We ran HSEsol on copper(II) tantalate (100) (space group Imm2, #44) (thickness t = 11.3 Å) and found that its computed band gap is 2.85 eV. When bulk CuTa2O6 (phase not stated) is measured, the band gap is 2.4 eV.
When ordered Ta0.25Nb0.75Co3 (space group Im-3m, #229) is calculated with PBEsol, the computed band gap is 0.00 eV.
We ran HSE06 on Sc4Rh2Ga (space group R-3m, #166) and found that its computed band gap is 0.00 eV.
When Au5Sn4 (space group I4/m, #87) is calculated with HSE12, the computed band gap is 0.00 eV.
We ran HSE06 on Y6RhZn5 (010) (space group Cmmm, #65) (thickness t = 14.8 Å) and found that its computed band gap is 0.00 eV.
When In4AlAs3Sb2 (11-20) (space group R3m, #160) (thickness t = 8.7 Å) is calculated with HSE06, the computed band gap is 1.48 eV.
When Cu2AlBSe4 (100) (space group I-4, #82) (thickness t = 8.1 Å) is calculated with HSE06 (remark: doubtful: the cells may differ in a second way, such as a distortion that only some of them made, so their differences needn't come from the stated change), the computed band gap is 2.23 eV.
When the (100) surface of Cu2CdGeS4 (space group I-42m) (13.6 Å film) is calculated with HSE06, the computed band gap is 1.57 eV. Measurements on bulk Cu2CdGeS4 (Pmn21) find a band gap of 2.04 eV (powder, external quantum efficiency edge).
When a (100)-oriented slab of HfTi2Al2 (film thickness ~7 Å, plane indexed on the ordered lattice, In replacing the outermost Al atoms) is calculated with PBEsol, the computed band gap is 0.00 eV.
We ran optB88-vdW on Sc3Pd2Ga4 (space group P-6, #174) and found that its computed band gap is 0.00 eV.
When Na2TiTeO6 (space group R-3, #148) is calculated with r2SCAN+D3(BJ)-ATM, the computed band gap is 2.59 eV.
We ran HISS on YAsS (010) (space group Pnma, #62) (thickness t = 9.4 Å) and found that its computed band gap is 0.00 eV.
When TiAgIn (space group P63/mmc, #194) is calculated with HSE06, the computed band gap is 0.00 eV.
When CdZn4S3Se2 (100) (space group I-4m2, #119) (thickness t = 5.9 Å) is calculated with r²SCAN, the computed band gap is 2.06 eV.
We ran PBE0 on Cs2AsP2 (space group C2/m, #12) and found that its computed band gap is 1.98 eV.
When LaCu2P2 (100) (space group I4/mmm, #139) (thickness t = 11.6 Å) is calculated with HISS, the computed band gap is 0.00 eV.
We ran PBEsol on Ti6WCo5 (space group Immm, #71) and found that its computed band gap is 0.00 eV.
We ran r2SCAN+SOC on the (100) surface of Ta4N5 (space group I4/m) (13.6 Å film) and found that its computed band gap is 0.00 eV.
When a 2D sheet of ordered Hf0.25Zr0.75Se2 (space group R-3m, #166) (layer number N = 1) is calculated with HISS+SOC, the computed band gap is 1.29 eV.
When Ga3AlAs3Sb (11-20) (space group R3m, #160) (thickness t = 4.1 Å) is calculated with HSEsol, the computed band gap is 2.15 eV.
When ZrPd6Au2 (space group C2/m, #12) is calculated with TASK, the computed band gap is 0.00 eV.
We ran HSE06 on a (100) film of IrNi3B2 (about 11 Å thick ({111} on the underlying cubic axes), with Rh for the outermost Ir) and found that its computed band gap is 0.00 eV.
We ran PBEsol on Sr3PdP4 (100) (space group Immm, #71) (thickness t = 11.5 Å) and found that its computed band gap is 0.00 eV.
When a (110)-oriented slab of Ca2YZn3 (about 8 Å thick, with magnesium in place of the outermost calcium) is calculated with PBEsol, the computed band gap is 0.00 eV.